[r2SCAN+rVV10] Bi4Th3Ce [Cmmm, No. 65]: volume per atom = 34 Å³/atom
[r2SCAN] IrRh2Y5 [Pbam, No. 55]: volume per atom = 24 Å³/atom
[r2SCAN] TiInNiSe3 [P21/m, No. 11]: volume per atom = 22 Å³/atom
[r2SCAN] SrNi6Ge4 [P-6m2]: volume per atom = 14 Å³/atom
[r2SCAN] β-Zr2O9P2: volume per atom = 13 Å³/atom; vs measured: volume 13.06 Å³/atom (diffraction)
[r2SCAN] CuHfLa [P4/nmm, No. 129]: volume per atom = 23 Å³/atom
[r2SCAN+rVV10] Nb2Cu3K3S8 [C2/c, No. 15]: volume per atom = 24 Å³/atom
[r2SCAN+rVV10] BiMg2Cs2Sb [P4mm, No. 99]: volume per atom = 37 Å³/atom